Crystal & Symmetry & System & Method & Remark & Theoretical band gap [eV] & lab value \\
\hline
ordered SrCaMgSb$_{1.5}$As$_{0.5}$ & Cm & - & hybrid DFT (HSE06) & - & 1.32 & - \\
Ru-Cu-Al compound Ru$_{2}$CuAl & Pmmm & - & AM05 & - & 0.00 & - \\
NbTaAl6 & C2/m & - & DFT (PBEsol) & - & 0.00 & - \\
Ga4 Hg1 P4 Se1 & R3m & - & evGW0@r2SCAN & - & 1.68 & - \\
KAgCu2Br4 & I222 & - & HSEsol & - & 2.97 & - \\
InGaAl3N5 & Imm2 & - & hybrid DFT (HSE06) & - & 2.96 & - \\
ordered Rb$_{0.5}$K$_{0.5}$TlBr$_{1.5}$Cl$_{0.5}$ & Pm & - & hybrid DFT (HSE06) & - & 4.22 & - \\
CuPb2As3 & Cc & - & hybrid DFT (HSE06) & - & 0.00 & - \\
Mg2PN3 & Cmc21 & - & TM & - & 3.70 & band gap 5.3 eV (powder, N K-edge X-ray emission and absorption spectroscopy) \\
monoclinic Cu$_{2}$GeS$_{3}$ & Cc & (001) plane strained biaxially by +0.75% & DFT (PBEsol) & doubtful: the gap is so narrow that the bands may be crossed or inverted & 0.08 & unstrained Cu2GeS3 (Cc): band gap 1.59 eV (exciton photoluminescence) \\
Au4 Ba2 Ga1 In2 Zn1 & C222 & (001) plane strained biaxially by +2% & hybrid DFT (HSE06) & - & 0.00 & - \\
NaYIn$_{2}$Cl$_{6}$ (sodium yttrium indium chloride) & R3 & - & HSEsol & - & 4.54 & - \\
wolframite InTaO$_{4}$ & P2/c & under biaxial strain of +1% in the (001) plane, other dimensions fixed & optB88-vdW & - & 3.57 & - \\
Ba1 Nb1 O9 Sn2 Sr2 & P3m1 & - & DFT (r2SCAN) & doubtful: a missing or small moment may come from starting with too little spin, or none & 0.00 & - \\
HfSeTe & P3m1 & - & hybrid DFT (HSE06) & - & 0.29 & - \\
ThSe2Cl2 & C2/m & -3% biaxial strain in the (001) plane & HSE06+D3(BJ) & - & 1.81 & - \\